Simulation summary

r²SCAN gives Gd2PdSi3 [P6/mmm] a field gradient Vzz (Pd) of 7.82 ×10²¹ V/m², a field gradient's asymmetry (Pd) of 0.00, a quadrupole coupling size (Pd) of 125 MHz, a highest NQR line (Pd) of 37.4 MHz, a field gradient Vzz (Si) of 1.59 ×10²¹ V/m² and a field gradient's asymmetry (Si) of 0.58.
r²SCAN gives YTiFe10 [Pmmm] a field gradient Vzz (Y) of 6.72 ×10²¹ V/m², a field gradient's asymmetry (Y) of 0.08, a field gradient Vzz (Ti) of 5.37 ×10²¹ V/m², a field gradient's asymmetry (Ti) of 0.21, a quadrupole coupling size (Ti) of 32.0 MHz and a highest NQR line (Ti) of 6.84 MHz.
r²SCAN gives MgAg2Zn6 [Immm] a field gradient Vzz (Mg) of 0.54 ×10²¹ V/m², a field gradient's asymmetry (Mg) of 0.10, a quadrupole coupling size (Mg) of 2.62 MHz and a highest NQR line (Mg) of 0.784 MHz.
r²SCAN gives HfPd2Al5 [I4/mmm] a field gradient Vzz (Hf) of -7.79 ×10²¹ V/m², a field gradient's asymmetry (Hf) of 0.00, a quadrupole coupling size (Hf) of 635 MHz, a highest NQR line (Hf) of 136 MHz, a field gradient Vzz (Pd) of 0.83 ×10²¹ V/m² and a field gradient's asymmetry (Pd) of 0.00.
r²SCAN gives Nb3Ru4Cu [I4/mmm] a field gradient Vzz (Ru) of 3.31 ×10²¹ V/m², a field gradient's asymmetry (Ru) of 0.56, a quadrupole coupling size (Ru) of 36.8 MHz, a highest NQR line (Ru) of 10.5 MHz, a field gradient Vzz (Cu) of 0.68 ×10²¹ V/m² and a field gradient's asymmetry (Cu) of 0.00.
As measured, SrSO4 (Pnma) has a field gradient asymmetry of 0.7 (for Sr, by solid-state NMR, on a powder), a quadrupole coupling of 28.3 MHz (for Sr, for ⁸⁷Sr, by solid-state NMR, on a powder) and a field gradient asymmetry of 0.84 (for S, give or take 0.1, by solid-state NMR). r²SCAN gives SrSO4 [P2_1/c] a field gradient Vzz (Sr) of 3.62 ×10²¹ V/m², a field gradient's asymmetry (Sr) of 0.59, a quadrupole coupling size (Sr) of 26.7 MHz, a highest NQR line (Sr) of 4.32 MHz, a field gradient Vzz (S) of 0.54 ×10²¹ V/m² and a field gradient's asymmetry (S) of 0.79.
r²SCAN gives La2YTaO7 [Cmcm] a field gradient Vzz (La) of 19.1 ×10²¹ V/m², a field gradient's asymmetry (La) of 0.72, a quadrupole coupling size (La) of 95.2 MHz, a highest NQR line (La) of 19.3 MHz, a field gradient Vzz (Y) of -13.5 ×10²¹ V/m² and a field gradient's asymmetry (Y) of 0.79.
r²SCAN predicts that Hf4NiCuP2 [Pm] has a field gradient Vzz (Ni) of -3.16 ×10²¹ V/m², a field gradient's asymmetry (Ni) of 0.64, a quadrupole coupling size (Ni) of 12.4 MHz, a highest NQR line (Ni) of 6.60 MHz, a field gradient Vzz (Cu) of 3.27 ×10²¹ V/m² and a field gradient's asymmetry (Cu) of 0.89.
r²SCAN predicts that Ca5Si2P [I4/mcm] has a field gradient Vzz (Si) of 3.61 ×10²¹ V/m², a field gradient's asymmetry (Si) of 0.40, a field gradient Vzz (P) of 0.75 ×10²¹ V/m² and a field gradient's asymmetry (P) of 0.00.
r2SCAN+rVV10 gives Ba2MnThSe5 [Cmc21] a field gradient Vzz (Mn) of 5.52 ×10²¹ V/m², a field gradient's asymmetry (Mn) of 0.34, a quadrupole coupling size (Mn) of 44.0 MHz, a highest NQR line (Mn) of 12.9 MHz, a field gradient Vzz (Th) of 17.4 ×10²¹ V/m² and a field gradient's asymmetry (Th) of 0.75.
r2SCAN+rVV10 predicts that Rb2SnBr2Cl4 [I4/mmm] has a field gradient Vzz (Br) of 35.0 ×10²¹ V/m², a field gradient's asymmetry (Br) of 0.00, a quadrupole coupling size (Br) of 261 MHz, a highest NQR line (Br) of 131 MHz, a field gradient Vzz (Cl) of 15.9 ×10²¹ V/m² and a field gradient's asymmetry (Cl) of 0.02.
r2SCAN+rVV10 predicts that Cs5H2F3 [C2/m] has a field gradient Vzz (H) of 0.00 ×10²¹ V/m².
r2SCAN+rVV10 gives C12H13CuN3O6 [P-1] a field gradient Vzz (Cu) of -11.2 ×10²¹ V/m², a field gradient's asymmetry (Cu) of 0.23, a quadrupole coupling size (Cu) of 59.6 MHz and a highest NQR line (Cu) of 30.1 MHz.
r2SCAN+rVV10 gives C16H16O2 [P2_1/c] a field gradient Vzz (O) of -18.2 ×10²¹ V/m², a field gradient's asymmetry (O) of 0.20, a quadrupole coupling size (O) of 11.3 MHz and a highest NQR line (O) of 3.35 MHz.
r2SCAN+U gives Ni2CoSbO6 [P1] a field gradient Vzz (Co) of 17.1 ×10²¹ V/m², a field gradient's asymmetry (Co) of 0.03, a quadrupole coupling size (Co) of 174 MHz, a highest NQR line (Co) of 37.2 MHz, a field gradient Vzz (Sb) of 5.91 ×10²¹ V/m² and a field gradient's asymmetry (Sb) of 0.24.
r²SCAN gives Ti3RuTe6 [R-3] a field gradient Vzz (Ru) of 0.70 ×10²¹ V/m², a field gradient's asymmetry (Ru) of 0.00, a quadrupole coupling size (Ru) of 7.82 MHz, a highest NQR line (Ru) of 2.35 MHz, a field gradient Vzz (Te) of 13.7 ×10²¹ V/m² and a field gradient's asymmetry (Te) of 0.19.
r2SCAN+rVV10 predicts that Cs2ZnZrS4 [Fddd] has a field gradient Vzz (Cs) of 5.75 ×10²¹ V/m², a field gradient's asymmetry (Cs) of 0.53, a quadrupole coupling size (Cs) of 0.477 MHz, a highest NQR line (Cs) of 0.099 MHz, a field gradient Vzz (Zn) of -2.39 ×10²¹ V/m² and a field gradient's asymmetry (Zn) of 0.09.
r²SCAN gives LaYFe2Ge4 [Pm] a field gradient Vzz (La) of 1.87 ×10²¹ V/m², a field gradient's asymmetry (La) of 0.72, a quadrupole coupling size (La) of 9.31 MHz, a highest NQR line (La) of 1.89 MHz, a field gradient Vzz (Y) of 1.52 ×10²¹ V/m² and a field gradient's asymmetry (Y) of 0.69.
r2SCAN+U predicts that InVBr2F [P4/mmm] has a field gradient Vzz (F) of 9.46 ×10²¹ V/m² and a field gradient's asymmetry (F) of 0.00.
r2SCAN+U predicts that CaLaMnMoO6 [Pc] has a field gradient Vzz (Ca) of -2.59 ×10²¹ V/m², a field gradient's asymmetry (Ca) of 0.38, a quadrupole coupling size (Ca) of 2.55 MHz, a highest NQR line (Ca) of 0.539 MHz, a field gradient Vzz (La) of -12.1 ×10²¹ V/m² and a field gradient's asymmetry (La) of 0.11.
r2SCAN+rVV10 predicts that In2UCl4F2 [C2/m] has a field gradient Vzz (In) of -1.46 ×10²¹ V/m², a field gradient's asymmetry (In) of 0.48, a quadrupole coupling size (In) of 27.3 MHz, a highest NQR line (In) of 4.47 MHz, a field gradient Vzz (Cl) of -4.48 ×10²¹ V/m² and a field gradient's asymmetry (Cl) of 0.70.
r²SCAN gives Hf2V3Ni [R-3m] a field gradient Vzz (Hf) of -13.6 ×10²¹ V/m², a field gradient's asymmetry (Hf) of 0.00, a quadrupole coupling size (Hf) of 1108 MHz, a highest NQR line (Hf) of 237 MHz, a field gradient Vzz (V) of -2.25 ×10²¹ V/m² and a field gradient's asymmetry (V) of 0.26.
r²SCAN predicts that YPtZn [Pnma] has a field gradient Vzz (Y) of 4.24 ×10²¹ V/m², a field gradient's asymmetry (Y) of 0.03, a field gradient Vzz (Zn) of -3.31 ×10²¹ V/m², a field gradient's asymmetry (Zn) of 0.38, a quadrupole coupling size (Zn) of 9.77 MHz and a highest NQR line (Zn) of 2.86 MHz.
r²SCAN gives Cs3Rb4KF8 [R-3m] a field gradient Vzz (Cs) of 3.84 ×10²¹ V/m², a field gradient's asymmetry (Cs) of 0.05, a quadrupole coupling size (Cs) of 0.318 MHz, a highest NQR line (Cs) of 0.068 MHz, a field gradient Vzz (K) of -0.79 ×10²¹ V/m² and a field gradient's asymmetry (K) of 0.00.
r2SCAN+U+rVV10 predicts that Cu4Ge3SiO12 [Pmm2] has a field gradient Vzz (Si) of -2.32 ×10²¹ V/m² and a field gradient's asymmetry (Si) of 0.91.
r²SCAN predicts that Na2ScInS4 [P2/m] has a field gradient Vzz (Sc) of 0.64 ×10²¹ V/m², a field gradient's asymmetry (Sc) of 0.39, a quadrupole coupling size (Sc) of 3.38 MHz, a highest NQR line (Sc) of 0.713 MHz, a field gradient Vzz (In) of 2.55 ×10²¹ V/m² and a field gradient's asymmetry (In) of 0.41.
r²SCAN gives ZrCoAl [P-62m] a field gradient Vzz (Zr) of 3.67 ×10²¹ V/m², a field gradient's asymmetry (Zr) of 0.66, a quadrupole coupling size (Zr) of 15.6 MHz, a highest NQR line (Zr) of 4.37 MHz, a field gradient Vzz (Al) of 0.94 ×10²¹ V/m² and a field gradient's asymmetry (Al) of 0.33.
r²SCAN gives La6Pd2N [P2_1/c] a field gradient Vzz (N) of -0.49 ×10²¹ V/m², a field gradient's asymmetry (N) of 0.66, a quadrupole coupling size (N) of 0.241 MHz and a highest NQR line (N) of 0.220 MHz.
r2SCAN+rVV10 gives C10H18AgN3O6 [P-1] a field gradient Vzz (Ag) of -19.6 ×10²¹ V/m² and a field gradient's asymmetry (Ag) of 0.54.
r²SCAN gives VFeB3 [Cmcm] a field gradient Vzz (V) of 1.56 ×10²¹ V/m², a field gradient's asymmetry (V) of 0.33, a quadrupole coupling size (V) of 1.96 MHz, a highest NQR line (V) of 0.415 MHz, a field gradient Vzz (Fe) of -5.35 ×10²¹ V/m² and a field gradient's asymmetry (Fe) of 0.07.
r²SCAN gives CaZnZr2N4 [Cmcm] a field gradient Vzz (Ca) of 2.43 ×10²¹ V/m², a field gradient's asymmetry (Ca) of 0.07, a quadrupole coupling size (Ca) of 2.40 MHz, a highest NQR line (Ca) of 0.513 MHz, a field gradient Vzz (Zn) of -1.61 ×10²¹ V/m² and a field gradient's asymmetry (Zn) of 0.69.
r²SCAN predicts that YAu2(SO4)4 [C2/m] has a field gradient Vzz (Y) of 1.31 ×10²¹ V/m², a field gradient's asymmetry (Y) of 0.59, a field gradient Vzz (S) of 2.72 ×10²¹ V/m², a field gradient's asymmetry (S) of 0.40, a quadrupole coupling size (S) of 4.56 MHz and a highest NQR line (S) of 2.34 MHz.